Computed values

Q: What does HSE06+D3 give for In4TeSeS2 (space group P1) (Cm order with 50% unlike pairs)?
A: The lattice constant a is 4.025 Å, the lattice constant b is 6.950 Å, the lattice constant c is 9.035 Å, the density is 4.976 g/cm³ and the mean distance to the nearest neighbour is 2.578 Å.

Task: estimate the PBEsol+SOC result for tetragonal Ag1 Fe2 Ga3 (space group P4/mmm, No. 123) (FM).
Answer: net magnetic moment 0.13 μB per atom

Task: estimate the HSE06 result for cubic Fe2 Mn1 Si1 (space group Fm3̄m, No. 225) ((001) in-plane biaxial strain of +1%).
Answer: calculated band gap 0.00 eV

Task: estimate the PBEsol result for ZnTiCl6 (space group Fm-3m).
Answer: lowest optical phonon at the zone centre (negative if imaginary) -66.81 cm⁻¹

Task: estimate the r²SCAN result for tetragonal Ba2 Ga1 Mg4 Sn3 (space group P4̄m2, No. 115) (+1% strain applied along the [001] axis).
Answer: lattice constant a 4.811 Å, lattice constant c 12.31 Å, density 4.648 g/cm³, mean distance to the nearest neighbour 3.049 Å, shortest distance from Ga to its first shell of neighbours 2.886 Å and longest distance from Ga to its first shell of neighbours 2.886 Å

Q: What does PBEsol give for trigonal ordered Hf₀.₅Zr₀.₅Fe₂ (space group P3̄m1, No. 164) (constrained to the HfTiFe₄ lattice) (remark: doubtful: two programs disagree under PBEsol)?
A: The net magnetic moment is 0.73 μB per atom.

Task: estimate the WC result for tetragonal Ca1 Co1 Ge1 (space group P4/nmm, No. 129) (pressure: 9 GPa).
Answer: calculated band gap 0.00 eV

Q: What does r²SCAN give for Ba3Sr3Zn2CdIn3 (space group Imm2)?
A: The formation energy is -0.38 eV per atom.

Q: What does PBEsol give for monoclinic Cd1 Cu1 S2 Tl1 (space group P2/c, No. 13)?
A: The elastic Debye temperature is 144.9 K.

Q: What does HSE06 give for wurtzite zinc monoselenide (+1.5% strain applied along the [112̄0] axis)?
A: The volume is 23.3 Å³ per atom.
In the lab, unstrained ZnSe (P63mc) shows a volume of 22.39 Å³/atom (diffraction).

Task: estimate the LDA result for monoclinic C₆H₆S₆ (space group P2₁/c, No. 14).
Answer: mean electron effective mass 1.58 electron masses

Q: What does rVV10 give for triclinic C₁₆H₃₀Si₂ (space group P1̄, No. 2) (pressure: 1 GPa) (remark: doubtful: two programs disagree under rVV10)?
A: The hole mass (harmonic mean over directions) is 2.750 m_e.

Q: What does LDA give for tetragonal Co1 In8 La2 (space group P4/mmm, No. 123)?
A: The density of states within about 0.4 eV of the Fermi level is 0.510 states/eV per atom.

Q: What does PBEsol give for rhombohedral Mo1 N3 Ta1 W1 (space group R3, No. 146) (+1.5% strain applied along the [0001] axis)?
A: The density of states within about 0.4 eV of the Fermi level is 0.422 states/eV per atom, the energy relative to the unstrained cell is 4.696 meV/atom and the uniaxial stress, positive in tension is 10.25 GPa.

Task: estimate the HSE06+D3 result for orthorhombic C₁₀H₄F₂O₂Te (space group Pnma, No. 62).
Answer: calculated band gap 3.73 eV

Q: What does r²SCAN give for Cu2MnGeSe4 (space group I-42m)?
A: The lattice constant a is 5.680 Å, the lattice constant c is 11.06 Å, the density is 5.308 g/cm³ and the mean distance to the nearest neighbour is 2.422 Å.
When Cu2MnGeSe4 (orthorhombic, Pmn21) is measured, the density is 5.27 g/cm³ (experimental density).